hybrid DFT (HSE06) gives Sc4TeSe5 (space group C2) a volume of 25.2 Å^3/atom.

optB88-vdW predicts that tetragonal TaAu (space group P4/nmm) (remark: doubtful) has a density of states N(E) averaged over approximately EF ± 0.2 eV of 0.800 states/eV per atom.

DFT (PBEsol) predicts that tetragonal TiTaCoAl5 (space group P4/mmm) (remark: not the ground state; without LO-TO splitting) has a maximum zone-center phonon frequency (no LO-TO splitting) of 355 cm⁻¹.

DFT-LDA predicts that trigonal MgSr2Sb2 (space group P-3m1) has a formation energy of -0.73 eV per atom.

DFT (PBEsol) gives PbGeO4 (space group I-4m2) a K0 of 135 GPa.

r2SCAN+SOC gives orthorhombic K2Ag4BiAs (space group Pmm2) a density of states N(E) averaged over approximately EF ± 0.2 eV of 0.075 states/eV per atom.

DFT (PBEsol) gives tetragonal YPt2B2C (space group I4/mmm) a K0 of 222 GPa.

DFT (PBEsol) predicts that TiAgZnSn (space group P4mm) has a ρ0 × λ (∥ c) of 32.21 10⁻¹⁶ Ω m².

optB86b-vdW gives tetragonal ScNi2Al (space group P4/mmm) (remark: doubtful: it includes the strain energy of another functional's geometry) a formation energy of -0.57 eV per atom.

hybrid DFT (HSE06) predicts that trigonal FrRbAg2Te2 (space group P-3m1) (3 GPa) has a calculated band gap of 1.46 eV.

DFT (r2SCAN) gives Ca2YS3 (space group P-3m1) a volume of 22.2 Å^3/atom.

DFT (PBEsol) predicts that tetragonal CuFeSb (space group P4/nmm) has a formation energy of 0.02 eV per atom.

MS-PBEl predicts that tetragonal ZrZnAl2 (space group P4/mmm) (1.5 GPa) has a density of states N(E) averaged over approximately EF ± 0.2 eV of 0.242 states/eV per atom and a Fermi velocity averaged over the Fermi surface of 8.471 10⁵ m/s.

DFT (r2SCAN) gives trigonal Ga2AlBSb4 (space group P3m1) (under biaxial strain of +2% in the (0001) plane) a density of states N(E) averaged over approximately EF ± 0.2 eV of 0.040 states/eV per atom, an elastic strain energy of 8.569 meV atom⁻¹ and a mean in-plane normal stress in the tension-positive convention of 2.528 GPa.

DFT (PBEsol) predicts that rhombohedral NaSrP (space group R-3m) has an elastic stiffness coefficient c33 of 56.29 GPa, an elastic stiffness coefficient c44 of 17.49 GPa, a Voigt-Reuss-Hill Poisson ratio ν_VRH of 0.267, a longitudinal sound speed in the polycrystalline material of 4.661 km/s, a S-wave velocity of the polycrystalline material of 2.626 km/s and an elastic Debye temperature θD of 282.4 K.

DFT (r2SCAN) gives monoclinic Sb3AlN3As (space group Pm) a formation energy of 0.03 eV per atom.

PET-OMat-S (machine-learned potential) predicts that KGdTe2 (space group R-3m) (-0.8% uniaxial strain along [0001]) has a volume of 37.0 Å^3/atom. Experiment gives unstrained KGdTe2 (R-3m) a volume of 35.66 Å³/atom (diffraction).

hybrid DFT (HSE06) predicts that orthorhombic W2Ta (space group Cmmm) has a formation energy of -0.10 eV per atom.

MS-PBEl gives trigonal PdAuNiSn2 (space group P3m1) (remark: doubtful: it includes the strain energy of another functional's geometry) a formation energy of -0.30 eV per atom.

DFT (PBEsol) gives tetragonal Mg3SnS4 (space group P4/mmm) (under +3.6% shear between [100] and [001]) a lowest zone-center optical phonon frequency (negative if imaginary) of 63.77 cm⁻¹.

DFT (r2SCAN) predicts that hexagonal In3N2As (space group P6_3mc) has a volume of 19.3 Å^3/atom.

DFT (PBEsol) predicts that tetragonal GaAl2N3 (space group P4/nmm) (+2.4% biaxial strain in (110), no Poisson relaxation) has an elastic strain energy of 16.21 meV atom⁻¹ and a mean in-plane normal stress in the tension-positive convention of 11.86 GPa.

DFT (r2SCAN) gives Ba2Lu2Ag2SeS5 (space group Cm) a lowest zone-center optical phonon frequency (negative if imaginary) of 15.09 cm⁻¹, an average ε∞ of 6.169 and a static refractive index n(0) averaged over directions of 2.484.

PET-OMat-S (machine-learned potential) gives orthorhombic Nb5Pd (space group Cmmm) (under biaxial strain of -1% in the (010) plane) a volume of 17.6 Å^3/atom.

hybrid DFT (HSE06) gives cubic NbW (space group Pm-3m) a density of states N(E) averaged over approximately EF ± 0.2 eV of 0.609 states/eV per atom and a Fermi velocity averaged over the Fermi surface of 8.015 10⁵ m/s.

PET-OMat-S (machine-learned potential) gives monoclinic Cu5In (space group C2/m) (+3% biaxial strain in (001), no Poisson relaxation) (remark: without LO-TO splitting) a maximum zone-center phonon frequency (no LO-TO splitting) of 207 cm⁻¹.

DFT-LDA predicts that Ba3Sc2ZrS9 (space group P-3m1) (remark: doubtful: it includes the strain energy of another functional's geometry) has a formation energy of -2.09 eV per atom.

DFT-LDA predicts that Hf4Mo (space group I4/m) has a density of states N(E) averaged over approximately EF ± 0.2 eV of 1.201 states/eV per atom.

PET-OMat-S (machine-learned potential) predicts that Sc3NiIn2 (space group P4/mmm) has a Voigt–Reuss–Hill shear modulus of 42.51 GPa, an E_Hill of 107.8 GPa, an elastic stiffness coefficient c11 of 131.0 GPa, an elastic stiffness coefficient c12 of 51.15 GPa, an elastic stiffness coefficient c13 of 57.22 GPa and an elastic stiffness coefficient c33 of 104.4 GPa.

hybrid DFT (HSE06) gives trigonal HfTi2Ir9 (space group P-3m1) a density of states N(E) averaged over approximately EF ± 0.4 eV of 0.522 states/eV per atom.

evGW@r2SCAN predicts that triclinic Cu2ZnSnS3Se (space group P1) has a calculated band gap of 0.61 eV.

HISS predicts that tetragonal BeSe (space group P4/nmm) (+1% strain applied along the [100] axis) has a calculated direct band gap of 3.892 eV. Experimentally, unstrained BeSe (zincblende, F-43m) has a smallest direct gap of 5.5 eV (direct gap at zone centre).